According to GGA-PBEsol, tantalum pentoxide (space group Cmmm) has a mean atomic volume of 13.8 Å³/atom. In the lab, Ta2O5 (Pmmm) shows a volume of 12.73 Å³/atom (diffraction). According to r2SCAN-L, the Hf-Mn-Rh compound Hf2MnRh (space group P4/mmm) has a mean atomic volume of 16.4 Å³/atom. According to HSE, the Ni-Sn compound Ni2Sn3 (space group P-3m1) has a mean atomic volume of 18.7 Å³/atom. According to r²SCAN, the Ru-Ni-Al compound Ru2NiAl3 (space group P-3m1) (at 5 GPa) has a mean atomic volume of 12.4 Å³/atom. According to PET-OMat-S (machine-learned potential), MoCo2 (space group Immm) (+3% biaxial strain in the (001) plane) has a mean atomic volume of 12.6 Å³/atom. At the r²SCAN level, SiGe (space group P63mc) (+1% biaxial strain in the (10-10) plane) shows a mean atomic volume of 21.6 Å³/atom. According to r²SCAN, the Lu-Ni-Sn compound LuNi4Sn (space group F-43m) has a mean atomic volume of 13.8 Å³/atom. In the lab, LuNi4Sn (F-43m) shows a volume of 14.18 Å³/atom (diffraction). According to DFT-LDA, the lead mercury tin telluride Pb2HgSnTe4 (space group P4mm) has a mean atomic volume of 30.3 Å³/atom. According to revTPSS, the zirconium tantalum aluminum carbide ZrTaAlC (space group P-6m2) has a mean atomic volume of 15.5 Å³/atom. According to HSE, the lutetium bismuth telluride Lu2BiTe (space group R-3m) has a mean atomic volume of 28.7 Å³/atom. At the HSE12 level, Ga3In2Bi5 (space group I-4m2) (+1.6% biaxial strain in the (100) plane) shows a mean atomic volume of 35.0 Å³/atom. At the GGA-PBEsol level, cadmium germanium nitride (space group I-42d) (+0.8% biaxial strain in the (001) plane) shows a mean atomic volume of 13.1 Å³/atom.